Mo3B2 (#127), S at the B position, 1 in 12 by r2SCAN → cell length a 6.053 angstrom, lattice constant c 3.175 angstrom, mean separation between the doped site and its nearest neighbour (NN) 2.301 angstrom, change in average atomic volume 2.004 %
Hg2Zn6S5Se3 (#160) by r2SCAN → cell length a 3.953 angstrom, lattice constant c 78.83 angstrom
InGaO2 (#166) by r2SCAN → cell length a 2.988 angstrom, lattice constant c 19.59 angstrom, density 7.119 g/cc, mean nearest-neighbour (NN) spacing 2.063 angstrom, smallest interatomic separation 1.999 angstrom
Ta4CuGa (#124) by r2SCAN → cell length a 6.260 angstrom, lattice constant c 5.006 angstrom
Ca2LaTaO6 (#7), Lu at the Ca position (4-fold site), 1 in 8 by r2SCAN → cell length a 5.653 angstrom, length of lattice vector b 5.892 angstrom, lattice constant c 9.897 angstrom, average distance from the dopant site to its 4 nearest neighbors 2.265 angstrom, change in average atomic volume -0.569 %
Mg2CuAlSe4 (#121), Zn at the Mg position, 1 in 8 by r2SCAN → cell length a 5.751 angstrom, lattice constant c 11.43 angstrom, average distance from the dopant site to its 4 nearest neighbors 2.468 angstrom, change in average atomic volume -0.910 %
Mo2Rh2Pt5 (#12) by r2SCAN → cell length a 8.738 angstrom, length of lattice vector b 3.910 angstrom, lattice constant c 8.246 angstrom, density 17.06 g/cc, mean nearest-neighbour (NN) spacing 2.713 angstrom, conventional unit-cell parameter β 108.4 °
Rb2LiVS4 (Fddd) by PBEsol → cell length a 5.767 angstrom, length of lattice vector b 13.05 angstrom, lattice constant c 23.00 angstrom [experimental value: a = 5.813, b = 13.083, c = 23.164 Å (diffraction, on the paper's own axes)]
LaY5Sb6 (C2/m), Sr substituting for Y (site 3 of 3), 1 in 15 by PBEsol → cell length a 7.593 angstrom, length of lattice vector b 13.16 angstrom, lattice constant c 7.591 angstrom, average distance from the dopant site to its 6 nearest neighbors 3.179 angstrom, change in average atomic volume 1.224 %
tetragonal plumbous oxide, Ta at the Pb position, 1 in 16 by r2SCAN+rVV10 → cell length a 3.990 angstrom, lattice constant c 4.830 angstrom, average distance from the dopant site to its 4 nearest neighbors 1.948 angstrom, change in average atomic volume -3.080 %
CsRbAuP (#40) by r2SCAN → cell length a 6.596 angstrom, length of lattice vector b 7.626 angstrom, lattice constant c 10.63 angstrom
WCo2Ni (P4/mmm) by r2SCAN → cell length a 3.622 angstrom, lattice constant c 3.469 angstrom